We ran DFT (PBEsol) on KLiSnN₂ (P4̄m2, No. 115) (under biaxial strain of +0.5% in the (100) plane) and found that its theoretical minimum direct energy gap is 0.684 eV.
When Sn₃PO₄F₃ (R3, No. 146) ((0001) plane strained biaxially by +1%, remaining dimensions unchanged) is calculated with HSE06@PBE, the theoretical minimum direct energy gap is 5.051 eV. When unstrained Sn3PO4F3 (R3) is measured, the band gap is 4.31 eV (powder, 295 K, diffuse reflectance).
We ran DFT (PBEsol) on ordered Ga₀.₅Al₀.₅BN₂ (Cm, No. 8) and found that its theoretical minimum direct energy gap is 3.904 eV.
We ran HSE06@PBE on a free-standing 2D crystal of ordered MoS₁.₅Se₀.₅ (biaxial in-plane strain ε = +0.5%) and found that its theoretical minimum direct energy gap is 2.208 eV.
We ran HSE06@PBE on GeS₂O₆ (P2₁/c, No. 14) and found that its theoretical minimum direct energy gap is 4.871 eV.
We ran SCAN on ScAlO₃ (I4/mcm, No. 140) and found that its theoretical minimum direct energy gap is 3.218 eV.
We ran r2SCAN meta-GGA on a free-standing 2D crystal of ordered TiS₁.₅Se₀.₅ (in the Hf₂S₃Se lattice) and found that its theoretical minimum direct energy gap is 0.826 eV.
We ran r2SCAN meta-GGA on In2PAs (P-4m2) and found that its theoretical minimum direct energy gap is 0.527 eV.
When cubic PbTiO₃ is calculated with PBEsol0, the theoretical minimum direct energy gap is 3.362 eV.
We ran GW (G₀W₀@PBE) on CaCl₂ (Fm3̄m, No. 225) and found that its theoretical minimum direct energy gap is 7.739 eV. As measured, CaCl2 (Pnnm) has a band gap of 10.5 eV (single crystal, XPS and quantum yield).
We ran DFT-LDA on AgNaHI (P4mm, No. 99) (in the KNaHI lattice) and found that its theoretical minimum direct energy gap is 1.541 eV.
We ran r2SCAN meta-GGA on Cd4Pb2S5Te (P3m1) and found that its theoretical minimum direct energy gap is 1.454 eV.
We ran WC on α-quartz GeO₂ (uniaxially strained by +1.5% along [11̄00]) and found that its theoretical minimum direct energy gap is 2.998 eV. In the lab, unstrained GeO2 (hexagonal, quartz type, P3121) shows a band gap of 6.6 eV.
When 1T-HfSe2 (P-3m1) is calculated with HSE06 hybrid DFT, the theoretical minimum direct energy gap is 2.219 eV. As measured, it has a smallest direct gap of 2.02 eV (1T, reflectivity).
We ran mBJ on monoclinic Li₂ZrO₃ (C2/c, No. 15) and found that its theoretical minimum direct energy gap is 4.926 eV. In experiments on it, the smallest direct gap is 5.5 eV (powder, UV-vis diffuse reflectance).
We ran PBE0@PBE on ordered Sn₀.₅Ge₀.₂₅Si₀.₂₅O₂ (Cmmm, No. 65) and found that its theoretical minimum direct energy gap is 4.017 eV.
When Sn2PtS5Se (P3m1) is calculated with HSE06@PBE, the theoretical minimum direct energy gap is 2.013 eV.
When Ga₃PAs₂ (P3m1, No. 156) (under biaxial strain of +1.5% in the (0001) plane) is calculated with GW (G₀W₀@PBEsol), the theoretical minimum direct energy gap is 0.921 eV.
We ran r2SCAN meta-GGA on Cd2HgS3 (I-4m2) (+2% biaxial strain in the (001) plane, other dimensions held) and found that its theoretical minimum direct energy gap is 0.780 eV.
When Ga2Al3P5 (I-4m2) (at 6 GPa) is calculated with PW91, the theoretical minimum direct energy gap is 1.483 eV.
When Ca₅OSe₄ (I4/mmm, No. 139) is calculated with LDA (VWN), the theoretical minimum direct energy gap is 1.584 eV.
When a free-standing 2D crystal of SnSb₂Te₄ (+3% in-plane uniaxial strain perpendicular to the shortest lattice vector) is calculated with DFT (PBEsol), the theoretical minimum direct energy gap is 0.670 eV.
When ordered W₀.₇₅Mo₀.₂₅O₃ (Pmm2, No. 25) (under biaxial strain of -0.8% in the (001) plane) is calculated with HSE06@PBE, the theoretical minimum direct energy gap is 1.984 eV.
We ran HSE06@PBE on MgCdZnO3 (P3m1) (+2% biaxial strain in the (11-20) plane, other dimensions held) and found that its theoretical minimum direct energy gap is 2.468 eV.
When WSe₂ (P6₃/mmc, No. 194) (in the WS₂ lattice) is calculated with HSE06@PBE, the theoretical minimum direct energy gap is 2.058 eV. Experimentally, unstrained WSe2 (2H, P63/mmc) has a smallest direct gap of 1.71 eV (77 K, A exciton transition energy, exciton binding not added).
We ran HSE06@PBE on YAlN₂ (R3̄m, No. 166) and found that its theoretical minimum direct energy gap is 3.433 eV.
We ran DFT (PBE) on Y₂Al₃BN₆ (P3m1, No. 156) and found that its theoretical minimum direct energy gap is 1.750 eV.
When beta-Ge₃N₄ ((0001) plane strained biaxially by -1.5%, remaining dimensions unchanged) is calculated with HSE06 hybrid DFT, the theoretical minimum direct energy gap is 3.618 eV.
When LiBaAs (P6̄m2, No. 187) is calculated with GW (G₀W₀@PBEsol), the theoretical minimum direct energy gap is 1.047 eV.
When Ge2CO6 (C222) (on the lattice of Si2CO6) is calculated with HSE06@PBE, the theoretical minimum direct energy gap is 6.142 eV.
We ran HSE06@PBE on defect chalcopyrite ZnGa₂Se₄ (I4̄, No. 82) ([110]–[001] shear strain: +2.25%) and found that its theoretical minimum direct energy gap is 2.307 eV. As measured, unstrained ZnGa2Se4 (defect chalcopyrite, I-4) has a band gap of 2.2 eV (298 K, approximate).
When WO3 (Pm-3m) is calculated with DFT (PBE), the theoretical minimum direct energy gap is 1.647 eV. In experiments on WO3 (P21/c), the smallest direct gap is 3.5 eV (direct optical gap, photoelectrochemical).